Calculated properties

With r2SCAN+D4, we obtain for tetragonal sodium thioantimonate (P-42_1c) (remark: without LO-TO splitting) a highest-frequency Γ mode without LO–TO splitting of 394 cm-1.
Calculations on sodium chloride (NaCl) with PET-MAD, harmonic, on a structure that the potential relaxed and DFT didn't (remark: without LO-TO splitting) yield a highest-frequency Γ mode without LO–TO splitting of 173 cm-1. Experimentally, NaCl (Fm-3m) has a highest zone-centre phonon of 164 cm⁻¹ (film, far-infrared transmission).
With vdW-DF-cx, we obtain for CsCl-type TlI (Pm-3m) (remark: without LO-TO splitting) a highest-frequency Γ mode without LO–TO splitting of 38 cm-1. Experiment gives it a zone-centre TO phonon of 53 cm⁻¹ (CsCl type, infrared absorption).
With PET-OMat, harmonic, on a structure that the potential relaxed and DFT didn't, we obtain for xenotime thulium phosphate (remark: without LO-TO splitting) a highest-frequency Γ mode without LO–TO splitting of 1019 cm-1. Experimentally, it has a highest zone-centre phonon of 1065 cm⁻¹ (single crystal, 295 K, polarised Raman scattering).
With r2SCAN+D4, we obtain for YBCO (Ba2YCu3O7) (remark: without LO-TO splitting) a highest-frequency Γ mode without LO–TO splitting of 584 cm-1.
With BEEF-vdW, we obtain for zincochromite (zinc chromite) (remark: without LO-TO splitting) a highest-frequency Γ mode without LO–TO splitting of 639 cm-1. Measurements on it find a highest zone-centre phonon of 692 cm⁻¹ (cubic spinel, single crystal, Raman scattering).
With B3LYP, we obtain for tetragonal calcium tungstate (remark: without LO-TO splitting) a highest-frequency Γ mode without LO–TO splitting of 926 cm-1. Experiment gives it a highest zone-centre phonon of 911 cm⁻¹ (room-temperature Raman scattering).
Calculations on zinc oxide (ZnO) with PET-OMAD, harmonic, on a structure that the potential relaxed and DFT didn't (remark: without LO-TO splitting) yield a highest-frequency Γ mode without LO–TO splitting of 524 cm-1. As measured, it has a highest zone-centre phonon of 552 cm⁻¹ (the silent B1 mode, at 10 K, by inelastic neutron scattering, on a single crystal).
Calculations on spinel LiTi2O4 (Fd-3m) with optB86b-vdW (remark: without LO-TO splitting) yield a highest-frequency Γ mode without LO–TO splitting of 626 cm-1. In the lab, LiTi2O4 (Fd-3m) shows a highest zone-centre phonon of 625 cm⁻¹ (at 294 K, by Raman scattering, on a single-crystalline film).
Calculations on hexagonal cadmium sulfide with PBEsol, harmonic, on the crystal relaxed again in that (remark: without LO-TO splitting) yield a highest-frequency Γ mode without LO–TO splitting of 295 cm-1. Experimentally, CdS (F-43m) has a highest zone-centre phonon of 246 cm⁻¹ (film, 4.1 nm, 100 K, in situ resonant Raman).
With RPBE, we obtain for titanium aluminum carbide 312 (Ti3AlC2) (P6_3/mmc) (remark: without LO-TO splitting) a highest-frequency Γ mode without LO–TO splitting of 643 cm-1. When it is measured, the highest zone-centre phonon is 663 cm⁻¹ (by Raman scattering).
Calculations on beta-Bi2Mo2O9 with revPBE+D3 (remark: D3 may have made this false; without LO-TO splitting) yield a highest-frequency Γ mode without LO–TO splitting of 900 cm-1.
Calculations on sylvanite AgAuTe4 with BLYP (remark: without LO-TO splitting) yield a highest-frequency Γ mode without LO–TO splitting of 150 cm-1. Measurements on it find a highest zone-centre phonon of 158 cm⁻¹ (300 K, polarized Raman).
With PBEsol, we obtain for lithium fluoride (LiF) (remark: without LO-TO splitting) a highest-frequency Γ mode without LO–TO splitting of 300 cm-1. Experiment gives it a highest zone-centre phonon of 305.2 cm⁻¹.
Calculations on scheelite-type calcium molybdate (I4_1/a) with PET-MAD, harmonic, on a structure that the potential relaxed and DFT didn't (remark: without LO-TO splitting) yield a highest-frequency Γ mode without LO–TO splitting of 862 cm-1. Experimentally, it has a highest zone-centre phonon of 880 cm⁻¹ (scheelite, powder, Raman).
Calculations on pyrochlore La2Hf2O7 (Fd-3m) with vdW-DF-cx (remark: without LO-TO splitting) yield a highest-frequency Γ mode without LO–TO splitting of 756 cm-1. In the lab, it shows a highest zone-centre phonon of 755 cm⁻¹ (pyrochlore, powder, highest Raman-active mode, F2g, Raman spectroscopy).